optB88-vdW gives Ag2 Cd1 Se4 (#88) a volume of 23.9 Å3/atom. GGA-PBEsol predicts that As1 Fr1 Na2 O4 (#121) has a volume of 17.2 Å3/atom. PET-OMAD-S (machine-learned potential) gives Al6 As1 B1 Sb6 (#160) a volume of 26.6 Å3/atom. HSE predicts that Mn2 Ni1 Pt9 (#164) (biaxially strained by +1.6% in the (0001) plane) (remark: doubtful) has a volume of 15.1 Å3/atom. LDA predicts that IrRh2Al3 (P4/mmm) has a volume of 13.0 Å3/atom. r²SCAN gives Mg2 Pb1 Sb4 Si1 (#82) (biaxially strained by -1.6% in the (001) plane) a volume of 32.8 Å3/atom. r²SCAN gives Mg1 Pd6 Ta1 (#123) a volume of 15.2 Å3/atom. GGA-PBEsol predicts that Al2 Cu1 Ru1 (#225) has a volume of 13.0 Å3/atom. r²SCAN gives antiferrodistortive SrTiO₃ ([100] axis strained uniaxially by +1%) a volume of 12.0 Å3/atom. In experiments on unstrained SrTiO3 (I4/mcm), the volume is 11.84 Å³/atom (diffraction). HSE predicts that In1 S2 Sc1 (#160) (biaxially strained by -3.6% in the (0001) plane) has a volume of 21.5 Å3/atom. PET-OMat-S (machine-learned potential) predicts that Li4CuBr5 (R3m) has a volume of 24.9 Å3/atom. r2SCAN+rVV10 predicts that HgV2O6 (C2/m) has a volume of 12.0 Å3/atom. As measured, HgV2O6 (Pbca) has a volume of 11.81 Å³/atom (diffraction). r²SCAN gives Ti2Se (P63/mmc) a volume of 17.5 Å3/atom. Experiment gives Ti2Se (Pnnm) a volume of 16.46 Å³/atom (diffraction). PET-MAD-S 1.6 (machine-learned potential) gives 4H-Ge (biaxially strained by +2.4% in the (112̄0) plane) a volume of 23.9 Å3/atom. As measured, unstrained Ge (Fd-3m) has a volume of 22.64 Å³/atom (298 K, diffraction). PET-OMat-S (machine-learned potential) gives V6CuNi (Pm-3) a volume of 12.8 Å3/atom. SCAN predicts that L21 ScAu₂Al has a volume of 17.1 Å3/atom. N12 predicts that ordered CdSe₀.₁₂₅Te₀.₈₇₅ (#111) has a volume of 33.8 Å3/atom. r2SCAN+rVV10 predicts that MnPdO4 (P-1) has a volume of 10.8 Å3/atom. vdW-DF3-opt1 gives ordered Hg₀.₅Mg₀.₅C₂N₂S₂ (#82) (remark: doubtful: it relaxed to a cell whose proportions differ from the given one's by over 8%) a volume of 18.3 Å3/atom. GGA-PBEsol predicts that L10 NiFe (P4/mmm) (+0.5% biaxial strain in the (110) plane) has a volume of 10.8 Å3/atom. Experimentally, unstrained NiFe (P4/mmm) has a volume of 11.49 Å³/atom (diffraction). LDA+SOC gives Mg1 Na2 Se4 Si1 (#121) a volume of 21.6 Å3/atom. MS1 gives BaAg3Ga (I4mm) a volume of 23.9 Å3/atom. PET-OMat-S (machine-learned potential) predicts that Ag1 Ni1 Pt1 Zn1 (#119) has a volume of 14.5 Å3/atom. OFR2 predicts that ordered Al₀.₂₅In₀.₂₅Ga₀.₅As₀.₇₅Sb₀.₂₅ (#38) has a volume of 25.3 Å3/atom. BLYP predicts that InAlMo2O8 (P-3m1) has a volume of 18.0 Å3/atom. r²SCAN predicts that KF (Fm-3m) (+1.6% biaxial strain in the (111) plane) has a volume of 19.1 Å3/atom. As measured, unstrained KF (Fm-3m) has a volume of 19.11 Å³/atom (diffraction). PET-OMat-S (machine-learned potential) predicts that Cd1 Mg2 O3 (#164) (under 6 GPa pressure) has a volume of 10.5 Å3/atom. LDA gives B1 NbC (biaxially strained by +1% in the (110) plane) a volume of 11.2 Å3/atom. In experiments on unstrained NbC (Fm-3m), the volume is 11.16 Å³/atom (diffraction). r²SCAN gives HfRuGa5 (P4/mmm) a volume of 16.7 Å3/atom. optB88-vdW predicts that Au2 Ga1 La1 Zn1 (#22) (remark: doubtful: it relaxed to a cell whose proportions differ from the given one's by over 8%) has a volume of 21.6 Å3/atom. BEEF-vdW gives Ag2 S4 W1 (#121) (remark: doubtful: it relaxed to a cell whose proportions differ from the given one's by over 8%) a volume of 28.1 Å3/atom. vdW-DF-cx gives Ge1 Mg1 Se2 (#164) a volume of 22.4 Å3/atom.